{"compound": "cubic BaZrO₃", "method": "DFT-LDA", "cell volume per atom [Å^3/atom]": 14.4, "measured": "volume 14.73 Å³/atom (diffraction)"}
{"compound": "HfAg", "space_group": "P4/nmm, No. 129", "method": "MACE-MPA-0 (machine-learned potential)", "cell volume per atom [Å^3/atom]": 19.4}
{"compound": "ordered ZnS₀.₇₅Se₀.₂₅", "space_group": "P3m1, No. 156", "method": "DFT (PBEsol)", "cell volume per atom [Å^3/atom]": 20.0}
{"compound": "PbCdTe2", "space_group": "P3m1", "method": "MACE-MPA-0 (machine-learned potential)", "cell volume per atom [Å^3/atom]": 42.5}
{"compound": "SnSi₂CGe₂", "space_group": "Imm2, No. 44", "method": "DFT (PBE)", "cell volume per atom [Å^3/atom]": 19.7}
{"compound": "CaCu5-type SrCu₅", "method": "AM05", "cell volume per atom [Å^3/atom]": 15.3, "measured": "volume 16.21 Å³/atom (diffraction)"}
{"compound": "LuGa₂AlO₆", "space_group": "Cm, No. 8", "method": "SevenNet-l3i5 (machine-learned potential)", "cell volume per atom [Å^3/atom]": 11.8}
{"compound": "Heusler Ni2MnSn", "space_group": "Fm-3m", "system": "-1.6% biaxial strain in the (111) plane", "method": "DFT-LDA", "cell volume per atom [Å^3/atom]": 12.6, "measured": "unstrained Ni2MnSn (Fm-3m): volume 13.85 Å³/atom (diffraction)"}
{"compound": "HgCd2S2Se", "space_group": "P3m1", "method": "LAK", "cell volume per atom [Å^3/atom]": 28.2}
{"compound": "Fe₇Co₄Ni₃", "space_group": "P4/mmm, No. 123", "system": "-2% uniaxial strain parallel to [001]", "method": "DFT (PBE)", "cell volume per atom [Å^3/atom]": 11.5}
{"compound": "Pb₂TiSiO₆", "space_group": "P4/mmm, No. 123", "system": "at p = 5 GPa", "method": "MACE-MPA-0 (machine-learned potential)", "cell volume per atom [Å^3/atom]": 11.3}
{"compound": "Sn₂GeC", "space_group": "P4̄m2, No. 115", "system": "under biaxial strain of +1% in the (001) plane", "method": "DFT (PBEsol)", "cell volume per atom [Å^3/atom]": 21.8}